| compound | space group | functional | result | lab value |
|---|---|---|---|---|
| GaAs | - | PBE+D3(BJ) | volume 22.9 Å³/atom | volume 22.59 Å³/atom (diffraction) |
| marcasite-type RuTe2 | Pnnm | GGA-PBEsol | bulk modulus 124 GPa | - |